Experimentally, GeTe (R3m) has a formation enthalpy of -33.5 kJ/mol. r2SCAN+rVV10 gives GeTe (R3̄m, No. 166) a formation enthalpy of -0.07 eV atom⁻¹.
r2SCAN+rVV10 gives RuO(NO3)2 (P4bm) a formation enthalpy of -0.53 eV atom⁻¹.
HSE06 predicts that Tl2NiF6 (P42/mmc) has a formation enthalpy of -2.03 eV atom⁻¹.
In experiments on Ca3N2 (hexagonal), the formation enthalpy is -432 kJ/mol. r²SCAN predicts that beta-Ca₃N₂ has a formation enthalpy of -0.94 eV atom⁻¹.
r²SCAN predicts that CaAl₂TaS₆ (P2₁, No. 4) has a formation enthalpy of -1.46 eV atom⁻¹.
r2SCAN+rVV10 predicts that MgCoSb₂ (P3, No. 143) has a formation enthalpy of -0.14 eV atom⁻¹.
r²SCAN predicts that CuIn₂GeO₆ (P2₁/c, No. 14) has a formation enthalpy of -1.61 eV atom⁻¹.
r²SCAN predicts that Ca₃Hf₂Ge (P2₁/m, No. 11) has a formation enthalpy of -0.30 eV atom⁻¹.
r²SCAN predicts that LiHoCdP₂ (P3m1, No. 156) has a formation enthalpy of -1.06 eV atom⁻¹.
r2SCAN+U predicts that Ce₂Cl₄F (Ama2, No. 40) has a formation enthalpy of -2.91 eV atom⁻¹.
In the lab, SiS2 (Ibam) shows a formation enthalpy of -250 kJ/mol (298 K, thermochemical tables). vdW-DF-cx gives SiS₂ (P4₂/nmc, No. 137) a formation enthalpy of -0.63 eV atom⁻¹.
HSE06 predicts that K₃TlSc₂S₆ (P3̄m1, No. 164) has a formation enthalpy of -1.50 eV atom⁻¹.
r²SCAN predicts that GeBAsO₆ (Cc, No. 9) has a formation enthalpy of -1.76 eV atom⁻¹.
r²SCAN gives Zr₅C₄Sb (P6₃/mmc, No. 194) a formation enthalpy of -0.97 eV atom⁻¹.
r²SCAN gives MgBe₈P₆ (P2/m, No. 10) a formation enthalpy of -0.40 eV atom⁻¹.
As measured, NbGe2 (P6222) has a formation enthalpy of -20.8 kcal/mol (298 K). r²SCAN gives NbGe₂ (Fddd, No. 70) a formation enthalpy of -0.29 eV atom⁻¹.
HSE06 gives MnTcO3 (R3c) a formation enthalpy of -1.72 eV atom⁻¹.
r²SCAN predicts that RbK₅Si₆B₁₈ (Cm, No. 8) has a formation enthalpy of -0.08 eV atom⁻¹.
r2SCAN+U gives Zn₂CoF₆ (R3̄m, No. 166) a formation enthalpy of -2.44 eV atom⁻¹.
r²SCAN predicts that BaTa3Zn5 (P-3m1) has a formation enthalpy of -0.14 eV atom⁻¹.
r²SCAN gives Co₃Rh₅ (P6̄m2, No. 187) a formation enthalpy of 0.01 eV atom⁻¹.
In experiments on V5Si3 (tetragonal, I4/mcm), the formation enthalpy is -462.6 kJ/mol. r²SCAN predicts that V₅Si₃ (C2/m, No. 12) has a formation enthalpy of -0.57 eV atom⁻¹.
r²SCAN gives NiTi₂NbN₄ (Cm, No. 8) a formation enthalpy of -1.24 eV atom⁻¹.
r²SCAN predicts that TaVGe₂ (Pm, No. 6) has a formation enthalpy of -0.25 eV atom⁻¹.